Formula, Symmetry, Theory, Result, measured
Hf3W5Si2H10, P4mm, DFT-r2SCAN, mean atomic volume 9.6 Å³/atom, -
Ca2IN, "R-3m, rhombohedral", DFT-PBE, D_calc 3.97 g/cm³; cohesive energy E_c 3.77 eV atom⁻¹, -
O7Pb2Sr3, "Cmc2_1, orthorhombic", DFT-r2SCAN, net spin moment 0.00 Bohr magnetons per atom, -
SnSe, Pm-3m, HSEsol, mean atomic volume 23.4 Å³/atom, SnSe (Fm-3m): volume 27.27 Å³/atom (diffraction)